Pb2CdO2Cl2 (C2/m), sheet, 1 layer by rev-vdW-DF2 => conduction-band effective mass 0.90 m0
HfTiGe4 (Amm2), (010) surface, 5.6 Å film by PBEsol => calculated band gap 0.00 eV
Pd1 Te4 Zr1 (No. 164), titanium at the zirconium position, substitution level 1/4 by PBEsol+SOC => DOS within ~0.4 eV of EF 0.535 states/eV per atom
ordered Ga1.5Al1.5BP4 (No. 160) by HSE06 => calculated widest DOS gap near the Fermi level EF 1.616 eV, calculated HOMO-LUMO gap 1.616 eV
Hg1 Mg1 S3 Zn1(100) surface (No. 44), 7.9 Å thick layer by HSE06 => calculated direct band gap 2.522 eV
Be2 Mg1 N2 (No. 164) by HSE06 => unit-cell parameter a 2.931 Å, lattice constant c 5.051 Å, density ρ 3.108 g/cm^3, average nearest-neighbor distance 1.846 Å, shortest interatomic distance 1.758 Å [observed: a = 2.955, c = 5.088 Å (diffraction)]
AgAuAl2O4 (P-6m2), Ge substituting for Al, 1 in 8 by r²SCAN-L (remark: doubtful: it includes the strain energy of another functional's geometry) => substitution energy 4.91 eV
Al1 B2 N3 (No. 186), silicon at the aluminum position, x_Si = 12.5% by TASK => total spin magnetic moment of the cell 1 Bohr magnetons, max. atomic spin moment ms 0.108 Bohr magnetons
Cr1 Hf2 N5 Ti1 W1 (No. 44) by v2-sregTM => net magnetic moment μ 0.18 μB/atom
Nb1 O8 Sc1 Si2 (No. 82), neutral interstitial fluorine atom, 48-atom host supercell, chemical potentials taken from the elemental phases by SevenNet-0 (machine-learned potential) => energy of formation 0.82 eV
Al1 La1 O8 Ta2 (No. 8), neutral aluminum antisite on the tantalum site (site 2 of 2), 24-site supercell by HISS => calculated widest DOS gap near the Fermi level EF 3.015 eV, calculated HOMO-LUMO gap 2.454 eV
Cd5 O6 Zn1 (No. 12) by HSE06 => formation energy per atom -1.08 eV per atom
Ni2 Ti1(10-10) surface (No. 194), 4.1 Å thick layer by HSE03 (remark: doubtful: it includes the strain energy of another functional's geometry) => surface energy per unit area 2.16 J m-2
Ba4 I5 P1(010) surface (No. 12), 9.7 Å thick layer by PBEsol => conduction band minimum below the vacuum level 2.34 eV
PdPt2Zn2O8 (C2) by PBEsol => mean atomic volume 11.4 Å^3/atom
copper(III) fluoride (No. 182), neutral fluorine monovacancy, 24-site supercell by PBEsol => max. atomic spin moment ms 0.834 Bohr magnetons
Ge2 Ni1 Sr1 (No. 65) by MACE-MPA-0 (machine-learned potential) => formation energy per atom -0.49 eV per atom
Al1 Ga3 La1(100) surface (No. 107), 6.7 Å thick layer by r²SCAN+SOC => vacuum work function 4.03 eV
YAgS2 (P-421m), (001) surface, 12.2 Å film by SevenNet-0 (machine-learned potential) => surface energy per unit area 0.50 J m-2
K1 La1 Se4 Si1 (No. 4), neutral selenium monovacancy (site 1 of 4), 28-atom host supercell, chemical potentials taken from the elemental phases by vdW-DF-cx (remark: doubtful: it includes the strain energy of another functional's geometry) => energy of formation 2.20 eV
Ag1 Cr1 Se3 Sr1 (No. 11), bromine at the selenium position (next to 3 Ag and 1 Cr), x_Br = 16.7% by TASK => calculated widest DOS gap near the Fermi level EF 0.483 eV, calculated HOMO-LUMO gap 0.000 eV
Ag6 Al1 Mg5 (No. 12) by HISS => DOS within ~0.4 eV of EF 0.225 states/eV per atom
Cl1 Hg1 Te1 (No. 2), 2D sheet, thickness of 2 layers by r²SCAN+D3(BJ) => conduction band minimum below the vacuum level 4.33 eV
RhPt2Pd8 (C2/m), (001) surface, 17.7 Å film by SOGGA (remark: doubtful: it includes the strain energy of another functional's geometry) => surface energy per unit area 2.35 J m-2